DFT results

At the r²SCAN+rVV10 level, orthorhombic LiSrP in Pnma shows a calculated least direct gap of 1.55 eV.
At the HSE level, orthorhombic TeO2 in Fdd2 shows a calculated least direct gap of 5.25 eV, a calculated band gap with spin-orbit coupling of 4.46 eV, a density of 5.39 g/cm³ and an energy above competing phases of 28 meV/atom. In the lab, TeO2 (P41212) shows a band gap of 3.58 eV (powder, 295 K, diffuse reflectance). In the lab, TeO2 (alpha-TeO2 (paratellurite), P41212) shows a smallest direct gap of 3.79 eV (powder, diffuse reflectance spectroscopy). In the lab, TeO2 (tetragonal 422, P41212) shows a density of 5990 kg/m³.
At the HSE level, Ga4As2Se3 in Imm2 shows a calculated least direct gap of 1.43 eV, a density of 5.00 g/cm³ and an energy above competing phases of 6 meV/atom.
At the HSE06+D3 level, orthorhombic PdSiS3 in Pmma shows a calculated least direct gap of 2.22 eV, a density of 3.90 g/cm³ and an energy above competing phases of 25 meV/atom.